Calculated properties

Calculations on potassium tetrafluorogallate (#62) with DFT-r2SCAN yield a net magnetization of 0.00 μB per atom.
Calculations on Ti2InAs2O (I4/mcm) with DFT-r2SCAN yield an E_f of -1.22 eV/atom.
Calculations on YbGaAlSe2S2 (#75) with DFT-r2SCAN yield a shear modulus G of 23 GPa and an E of 59 GPa.
Calculations on CsBaMgF5 (P4/nmm) with r2SCAN+rVV10 yield an atomic volume of 16.0 Å3/atom.
Calculations on Bi6Cu5O12 (#2) with r2SCAN+U+rVV10 yield an incompressibility of 56 GPa.
As measured, BN (F-43m) has a volume of 5.91 Å³/atom (diffraction). With DFT-r2SCAN, we obtain for wurtzite boron nitride an atomic volume of 5.9 Å3/atom.
Calculations on BaBi(BO3)(TeO3) (#146) with DFT-r2SCAN yield a crystallographic density D_x of 6.01 g/cc and an E_coh of 4.91 eV/atom.
With DFT-r2SCAN, we obtain for LiAlC (F-43m) a crystallographic density D_x of 2.61 g/cc, a formation energy ΔE_cp relative to the most competing phases of 30 meV per atom and an E_coh of 4.47 eV/atom.
Calculations on Fe3PtC (#221) with DFT-r2SCAN yield a shear modulus G of 53 GPa and an E of 147 GPa.
With DFT-r2SCAN, we obtain for the (0 1 0) face of Ti2VCrBC3 (#63) (slab: large) a meta-GGA (r2SCAN) adsorption energy for *F of -0.39 eV.
Calculations on Ca4Ta2O9 (#14) with DFT-r2SCAN yield an E of 196 GPa.
With r2SCAN+rVV10, we obtain for Bi3SbTe6 (#11) a shear modulus G of 8 GPa and an E of 22 GPa.
Calculations on PdAuRe2N4 (#47) with DFT-r2SCAN yield a crystallographic density D_x of 10.62 g/cc, a formation energy ΔE_cp relative to the most competing phases of 340 meV per atom, an E_coh of 4.99 eV/atom and a density of states at the Fermi level of 0.24 per eV per atom.
Calculations on Sn2Ge3Si14 (#20) with r2SCAN+rVV10 yield an atomic volume of 21.9 Å3/atom.
Calculations on InBrF2 (I41/amd) with r2SCAN+rVV10 yield an atomic volume of 24.8 Å3/atom.
With G0W0 from r2SCAN (with r2SCAN's spin-orbit coupling added), we obtain for LiAgO (I4/mmm) a calculated minimum direct band gap (G0W0+SOC) of 3.14 eV and a calculated ΔE_g (direct minus fundamental, SOC-corrected G0W0) of 0.55 eV.
Calculations on Ta11TcGe24 (C222) with DFT-r2SCAN yield an incompressibility of 165 GPa.
Calculations on ScZrN2 (#129) with DFT-r2SCAN yield an incompressibility of 240 GPa.
With r2SCAN+rVV10, we obtain for PbScInTeSe6 (#5) an atomic volume of 28.3 Å3/atom.
Calculations on phosphorus pentafluoride (#194) with r2SCAN+rVV10 yield a crystallographic density D_x of 2.80 g/cc, a formation energy ΔE_cp relative to the most competing phases of -901 meV per atom and an E_coh of 4.16 eV/atom.
Calculations on the (1 1 0) face of Ca4Bi2Se (#227) with DFT-r2SCAN (remark: may be polar) yield a surface energy per unit area of 0.49 J m⁻².
With DFT-r2SCAN, we obtain for NiRu2Al3 (#164) a degree of current spin polarization (negative when minority-spin dominated) of 0.00 %, a smallest principal value of the plasma frequency tensor of 4.71 eV, a largest principal value of the plasma frequency tensor of 5.37 eV, a resistivity scaling figure of merit ρ_0 × λ of 14.8 10⁻¹⁶ Ω m², a ρλ figure of merit along the optimum axis of 13.7 10⁻¹⁶ Ω m² and a worst-axis ρλ product of 17.5 10⁻¹⁶ Ω m².
Calculations on Zn4AsS2Cl (#82) with DFT-HSE06 yield an atomic volume of 21.8 Å3/atom.
Calculations on HgIn15O24 (#13) with DFT-r2SCAN yield an incompressibility of 164 GPa.
With DFT-r2SCAN, we obtain for Sc5SiS4 (#87) an E_f of -1.88 eV/atom.
With r2SCAN (on a learned potential's structures, which DFT didn't relax again where its forces were small, with any size correction from that potential's own relaxations), we obtain for YMoN3 (#15) a migration energy E_m of Cu_i along the easiest route of 0.79 eV.
With DFT-r2SCAN, we obtain for Mn8Ge (I4/mmm) a shear modulus G of 51 GPa and an E of 126 GPa.
Measurements on Ba3Lu4O9 (R3) find a band gap of 5.64 eV (powder, diffuse reflectance). Calculations on Ba3Lu4O9 (#155) with DFT-HSE06 yield a calculated band gap E_g of 4.70 eV.
Calculations on NaV2O4F (#59) with DFT-HSE06 yield an E_f of -2.66 eV/atom.
With r2SCAN+rVV10, we obtain for KCuZrS3 (#63) an incompressibility of 47 GPa.
Calculations on AlTi4N4 (#87) with DFT-r2SCAN yield a crystallographic density D_x of 4.93 g/cc, a formation energy ΔE_cp relative to the most competing phases of 213 meV per atom, an E_coh of 6.17 eV/atom and a density of states at the Fermi level of 0.39 per eV per atom.
Calculations on sulvanite-type Cu3NbTe4 with DFT-r2SCAN yield a high-frequency dielectric constant ε_∞ (r2SCAN) of 8.96.